Formula; Symmetry; Case; Method; Remark; Result; expt.
N2SiZn; P-6m2; -; rev-vdW-DF2; -; "near-Fermi-level density of states (DOS, window half-width ≈ 0.2 eV) 0.285 states/eV per atom; mean carrier speed at the Fermi energy 4.826 10⁵ m/s"; -
BaO6PbRu2; P4/mmm; -; DFT (PBEsol); doubtful; "near-Fermi-level density of states (DOS, window half-width ≈ 0.2 eV) 0.534 states/eV per atom; largest on-site spin moment 0.968 Bohr magnetons"; -
Pb3Si5; Pmm2; -; r2SCAN+SOC; -; near-Fermi-level density of states (DOS, window half-width ≈ 0.2 eV) 0.216 states/eV per atom; -
Co3FeNi3Pt; Pmm2; uniaxially strained by +1.2% along [010]; DFT (PBEsol); -; "near-Fermi-level density of states (DOS, window half-width ≈ 0.2 eV) 1.034 states/eV per atom; spin polarisation of the electronic states near the Fermi level -67.47 %; largest on-site spin moment 2.516 Bohr magnetons; strain energy 1.692 meV per atom; uniaxial stress (tension positive) 4.085 GPa"; -
Al2Pt; I4/mmm; -3% (001) biaxial strain; DFT (PBEsol); -; "near-Fermi-level density of states (DOS, window half-width ≈ 0.2 eV) 0.225 states/eV per atom; mean carrier speed at the Fermi energy 9.665 10⁵ m/s"; -
AsCuRh; P-62m; -; DFT (PBEsol); -; near-Fermi-level density of states (DOS, window half-width ≈ 0.2 eV) 0.464 states/eV per atom; -
BaO3Ta; Pm-3m; +1.5% (111) biaxial strain; PW91; -; near-Fermi-level density of states (DOS, window half-width ≈ 0.2 eV) 0.251 states/eV per atom; -
HfMoSe3Te; P3m1; -; optB88-vdW; -; near-Fermi-level density of states (DOS, window half-width ≈ 0.2 eV) 0.308 states/eV per atom; -
rock-salt AsIn; -; -; DFT (PBE); -; "near-Fermi-level density of states (DOS, window half-width ≈ 0.2 eV) 0.606 states/eV per atom; mean carrier speed at the Fermi energy 7.908 10⁵ m/s; VRH shear modulus G 25.79 GPa; Young's modulus (Voigt–Reuss–Hill average) 67.89 GPa; elastic stiffness constant C11 131.3 GPa; elastic stiffness constant C12 26.74 GPa"; AsIn (F-43m): shear modulus = 29.5 GPa (isotropic average of measured elastic constants), Young's modulus = 76 GPa (polycrystal)
P2W; C2/m; sheared by +4.5% between the [010] and [001] axes; r2SCAN+SOC; -; near-Fermi-level density of states (DOS, window half-width ≈ 0.2 eV) 0.244 states/eV per atom; -
Cu3Ni; Cmmm; -; DFT (r2SCAN); -; "near-Fermi-level density of states (DOS, window half-width ≈ 0.2 eV) 0.479 states/eV per atom; mean carrier speed at the Fermi energy 5.827 10⁵ m/s"; -
half-Heusler HoNiSb; -; -; DFT (PBEsol); -; "near-Fermi-level density of states (DOS, window half-width ≈ 0.2 eV) 2.199 states/eV per atom; mean carrier speed at the Fermi energy 0.692 10⁵ m/s; spin polarisation of the electronic states near the Fermi level -90.69 %; largest on-site spin moment 3.692 Bohr magnetons"; -